Task: estimate the PET-OMAD-S (machine-learned potential) result for ordered Na0.5Rb0.5Au in P4/mmm, No. 123.
Answer: frequency of the lowest Γ-point optical mode (negative values denote imaginary frequencies) 49.22 cm-1

Q: What does rVV10 give for InAlTe3 in C2/m, No. 12?
A: The cell volume per atom is 34.2 Å^3/atom.

Q: What does WC give for BeCuF4 in P21/c, No. 14 (remark: doubtful: it includes the strain energy of another functional's geometry)?
A: The formation energy is -2.16 eV/atom.

Q: What does LDA give for Ag2ZnGeTe4 in I-4, No. 82?
A: The frequency of the lowest Γ-point optical mode (negative values denote imaginary frequencies) is 30.93 cm-1.

Q: What does HSE06 give for YScZr in I4mm?
A: The calculated VBM–CBM gap is 0.00 eV.

Q: What does LDA give for rocksalt TiN in Fm-3m, No. 225 (+1.2% shear strain between [001] and [110])?
A: The calculated VBM–CBM gap is 0.00 eV.
In experiments on unstrained TiN (rock-salt (B1), Fm-3m), the band gap is 0 eV (a metal, no gap).

Task: estimate the MACE-MPA-0 (machine-learned potential) result for ZnLa2 in P4/mmm, No. 123.
Answer: formation energy -0.22 eV/atom

Q: What does LDA give for LaY2NC2 in P-3m1, No. 164 (-2% biaxial strain in the (0001) plane)?
A: The cell volume per atom is 15.7 Å^3/atom.

Task: estimate the GGA-PBEsol result for Ba4Mg2BiAsSb2 in Pm, No. 6.
Answer: calculated VBM–CBM gap 0.52 eV

Q: What does r²SCAN give for Pb3Ge7 in R3m (on the lattice of Sn3Ge7)?
A: The electronic density of states near the Fermi level (within about 0.2 eV) is 0.182 states/eV per atom.

Task: estimate the BEEF-vdW result for NbAg4 in I4/m, No. 87 (-3% biaxial strain in the (001) plane).
Answer: frequency of the lowest Γ-point optical mode (negative values denote imaginary frequencies) 110.3 cm-1

Task: estimate the GGA-PBEsol result for BaIn2 in Imma (+0.75% biaxial strain in the (001) plane) (remark: without LO-TO splitting).
Answer: highest-frequency Γ mode without LO–TO splitting 141 cm-1

Task: estimate the BEEF-vdW result for Mg6La4CuAg in Fmm2, No. 42.
Answer: formation energy -0.12 eV/atom

Q: What does r²SCAN+D3(BJ)-ATM give for SrHfF6 in Fm-3m, No. 225 (started as Fm-3m)?
A: The static k value is 4.9.

Q: What does PET-OMat-S (machine-learned potential) give for ordered Cd0.25Zn0.5Hg0.25S0.25Te0.75 in Amm2, No. 38?
A: The cell volume per atom is 30.3 Å^3/atom.

Q: What does BEEF-vdW give for RuWN in Imma, No. 74?
A: The electronic density of states near the Fermi level (within about 0.2 eV) is 0.653 states/eV per atom.

Task: estimate the HSE06 result for HgSe in P3221, No. 154 (-2.25% uniaxial strain along [1-100], other dimensions held).
Answer: calculated Eg (direct) 2.018 eV
As measured, unstrained HgSe (F-43m) has a band gap of 0.0 eV (zero-gap material).

Task: estimate the HSE06 result for La2GaGe in Fm-3m, No. 225.
Answer: electronic density of states near the Fermi level (within about 0.2 eV) 0.561 states/eV per atom and avg. Fermi velocity vF 5.322 10⁵ m/s

Q: What does LDA give for paraguanajuatite (Bi2Se3) (remark: without LO-TO splitting)?
A: The highest-frequency Γ mode without LO–TO splitting is 180 cm-1.
In experiments on it, the highest zone-centre phonon is 173 cm⁻¹ (Raman).

Task: estimate the GGA-PBEsol result for AuBr in I41/amd.
Answer: me* 0.17 m0

Q: What does r²SCAN+D3(BJ)-ATM give for CdInPSe in R3m?
A: The calculated Eg (direct) is 0.990 eV.

Task: estimate the optB88-vdW result for Hf3Pt2SSe9 in P3m1, No. 156 (-0.5% uniaxial strain along [1-100]).
Answer: calculated Eg (direct) 0.965 eV

Q: What does PET-OMat-S (machine-learned potential) give for GeSiO3 in R-3, No. 148 (remark: without LO-TO splitting)?
A: The highest-frequency Γ mode without LO–TO splitting is 786 cm-1.

Task: estimate the HSE06 result for ordered PbGe3.5Si0.5 in Cm, No. 8.
Answer: electronic density of states near the Fermi level (within about 0.4 eV) 0.053 states/eV per atom

Q: What does GGA-PBEsol give for ordered CuIn0.5Ga0.5S2 in I-4, No. 82 (+1.8% shear strain between [001] and [110])?
A: The frequency of the lowest Γ-point optical mode (negative values denote imaginary frequencies) is 75.98 cm-1.

Q: What does HISS give for Rh2CuAl in Fm-3m, No. 225?
A: The frequency of the lowest Γ-point optical mode (negative values denote imaginary frequencies) is 203.1 cm-1.

Task: estimate the rVV10 result for Nb2Te in P4/nmm, No. 129.
Answer: formation energy -0.23 eV/atom

Q: What does r²SCAN give for ordered Mg0.5Cd0.5Se0.25S0.75 in P1, No. 1?
A: The mean interatomic distance between selenium and its 4 nearest neighbouring atoms is 2.619 Å.

Q: What does r²SCAN+SOC give for V2W2CN3 in Pmm2?
A: The electronic density of states near the Fermi level (within about 0.2 eV) is 0.287 states/eV per atom.

Q: What does r²SCAN+SOC give for ordered Ta0.5Nb0.5Mo4 in Cmmm, No. 65 (+2% biaxial strain in the (001) plane)?
A: The calculated VBM–CBM gap is 0.00 eV.

Q: What does r²SCAN+D3(BJ) give for ordered Zr0.5Ti0.5PtSi in P-4m2, No. 115 (-2.4% biaxial strain in the (100) plane)?
A: The cell volume per atom is 17.2 Å^3/atom.

Task: estimate the PET-OMAD-S (machine-learned potential) result for CuSi2P3 in Imm2, No. 44.
Answer: cell volume per atom 17.7 Å^3/atom